Simulation summary

ZrGeSeTe₃ [No. 36], two-dimensional crystal, 1 monolayer by r2SCAN+D3(BJ)-ATM -> electron affinity 3.9 eV
TaRhCuGa [No. 216] by SevenNet-l3i5+D3(BJ) (machine-learned potential) (remark: doubtful: the cell is unstable against strain in DFT) -> elastic constant C11 204.2 GPa, elastic constant C12 232.5 GPa, elastic constant C44 64.21 GPa
In3Al2P5 [C2/m], (100) surface, 16.2 Å film by LDA -> computed band gap 0.0 eV; vs expt.: In3Al2P5 (alloy, P63mc): band gap = 2.23 eV (nanostructure, 300 K, photoluminescence)
La3NiIn3Ge2 [P-62m], (10-10) surface, 12.9 Å film by optB88-vdW -> work function 2.6 eV
TiAl₆ [No. 12], neutral vacancy on the Ti sublattice (V_Ti), supercell of 56 atoms, under titanium-rich conditions by HSE06 (remark: doubtful: it includes the strain energy of another functional's geometry) -> defect formation energy 1.9 eV
B2 TiCo [No. 221], In replacing Ti (In_Ti), 1 of 16 replaced by PBEsol+DMFT -> largest lasting moment of a d shell in the paramagnet 0.558 μB, largest instantaneous moment of a d shell 1.624 μB
Ag₃Ni₃TeO₈ [No. 12], neutral vacancy on the O sublattice (V_O) (next to 2 Ni and 1 Te), supercell size: 30 atoms by r²SCAN -> density of states within about 0.4 eV of the Fermi level 0.211 states/eV per atom, net spin moment of the cell 10 μB, largest spin moment on one atom 1.600 μB
Fe7Co2 [P-3m1] by PET-OMat-S (machine-learned potential) -> elastic constant C44 80.07 GPa, Poisson's ratio (Hill average) 0.279, longitudinal speed of sound in a polycrystal 5.969 km/s, transverse speed of sound in a polycrystal 3.307 km/s, elastic Debye temperature 485.9 K